{"compound": "D022 VAl3", "method": "B3LYP", "lattice constant a [Å]": 3.753, "lattice constant c [Å]": 8.321, "experiment": "a = 3.78, c = 8.321 Å (diffraction)"}
{"compound": "BaY2CuO5", "space_group": "Pnma", "method": "GGA-PBEsol", "lattice constant a [Å]": 12.074, "lattice constant b [Å]": 5.619, "lattice constant c [Å]": 7.103, "experiment": "a = 12.188, b = 5.662, c = 7.132 Å (diffraction, on the paper's own axes)"}